Simulation summary

- ZnMn (space group Pm$\bar{3}$m): WC N(E) within ~0.2 eV of E$_{F}$ 0.500 states/eV per atom, average v$_{F}$ 2.876 10⁵ m/s, DOS spin polarization near E$_{F}$ -41.72 %, maximum site-projected spin moment 2.882 Bohr magnetons; vs measured: Mn0.50Zn0.50 (alloy, β1, CsCl type, Pm-3m): ordered moment 3.4 μB (for Mn, canted, total Mn moment, neutron diffraction)
- AlYN$_{2}$ (space group C2/m): r2SCAN (remark: without LO-TO splitting) ω$_{max}$(Γ) 734 cm⁻¹
- Sn$_{8}$CoLu$_{4}$ (space group Pmm2), +1% isotropic strain within the (001) plane: MACE-MPA-0 (machine-learned potential) E(ε) − E(0) 1.403 meV/atom, average in-plane stress (tensile positive) 0.927 GPa
- MgS (space group P3m1), +1% biaxial strain in the (0001) plane: PET-OMat-S+D3(BJ) (machine-learned potential) E(ε) − E(0) 1.412 meV/atom, average in-plane stress (tensile positive) 0.979 GPa
- pyrochlore Mn$_{2}$Y$_{2}$O$_{7}$, ferromagnetic: r2SCAN maximum site-projected spin moment 2.697 Bohr magnetons
- indium monoiodide (InI), two-dimensional crystal, strained +0.8% along both in-plane axes: PBEsol harmonic average of the effective mass of holes over crystal directions 0.241 m0, E(ε) − E(0) 0.278 meV/atom, average in-plane stress (tensile positive) 0.222 N/m
- YAgCs$_{2}$Br$_{6}$ (space group P4/mmm), ordered P4/mmm structure with 33% unlike-atom pairs: PET-OMAD-S (machine-learned potential) ΔE relative to the Fm$\bar{3}$m configuration 42.96 meV/atom
- V$_{2}$Mo$_{2}$S$_{7}$Se (space group Pm), uniaxial strain ε = -2% along [001]: PBE+D3(BJ) V/N 16.8 Å^3/atom
- Cu$_{2}$NiPt (space group C2/m), +1.5% isotropic strain within the (010) plane: EAM (force field) V/N 11.9 Å^3/atom
- stishovite (SiO2) (space group P42/mnm): PBE total energy with respect to the C2 structure 162.5 meV/atom
- In2CO (space group P4/mmm): PBE calculated bandgap energy 0.00 eV
- Sr2Ti2Sb2OF2 (space group I4/mmm), +0.5% biaxial strain in the (001) plane: rev-vdW-DF2+U calculated bandgap energy 0.00 eV
- Ge$_{2}$Sb$_{2}$Se$_{2}$Te$_{3}$ (space group Cm), +2.4% isotropic strain within the (001) plane: MACE-MPA-0 (machine-learned potential) V/N 31.5 Å^3/atom
- Cu$_{3}$O$_{2}$Se (space group P$\bar{6}$m2): MACE-MPA-0 (machine-learned potential) enthalpy of formation -0.31 eV per atom
- Sn3SiO8 (space group Immm), Imm2 order: rigid-ion Morse (force field) V/N 11.1 Å^3/atom
- TaNbAsP (space group Imm2), +0.5% biaxial strain in the (100) plane: PBEsol E(ε) − E(0) 0.785 meV/atom, average in-plane stress (tensile positive) 1.555 GPa
- BaHg2As2 (space group I4/mmm), +2.4% uniaxial strain along [110]: LAK N(E) within ~0.2 eV of E$_{F}$ 0.326 states/eV per atom
- BiKTe$_{2}$ (space group R$\bar{3}$m), +0.8% isotropic strain within the (0001) plane: PBE (remark: without LO-TO splitting) ω$_{max}$(Γ) 121 cm⁻¹
- CuPt-ordered GaInAs$_{2}$ (space group R3m), +0.8% isotropic strain within the (0001) plane: PBE wavenumber of the lowest-lying optical phonon at the Brillouin zone centre (negative if imaginary) 49.77 cm⁻¹
- barium selenate (BaSeO$_{4}$) (space group F$\bar{4}$3m), at 10 GPa: PBEsol V/N 15.7 Å^3/atom; vs measured: BaSeO4 (Pnma) at ambient pressure: volume 15.65 Å³/atom (diffraction)
- rock-salt caesium hydride (space group Fm$\bar{3}$m): PBE direction-averaged optical dielectric constant 3.024, n$_{avg}$ (long-wavelength limit, mean over directions) 1.739, Δn (n$_{e}$ − n$_{o}$) 0.000; vs measured: refractive index 1.28 (at 589 nm)
- FeMn (space group Pm$\bar{3}$m), uniaxial [111] strain of +3%, laterally clamped: MACE-MPA-0 (machine-learned potential) E(ε) − E(0) 8.872 meV/atom, uniaxial stress (+ tensile, − compressive) 8.207 GPa
- NbMoS$_{4}$ (space group P$\bar{6}$m2): rVV10 V/N 19.3 Å^3/atom
- BiLiPd$_{2}$ (space group Pm$\bar{3}$m): PBEsol (remark: doubtful) ΔE relative to the Fm$\bar{3}$m configuration 87.19 meV/atom